DFT results

Within DFT-HSE06, delafossite AgScO2 (R-3m) is found to have a calculated E_g of 3.51 eV. Measurements on it find an optical gap of 3.8 eV (powder, diffuse reflectance).

In2ZrSe3 (P21/m) was studied in DFT-r2SCAN, where its ρ equals 5.41 g/cm³, its decomposition energy (negative if stable) equals 39 meV per atom and its cohesive energy (E_coh) equals 3.99 eV/atom.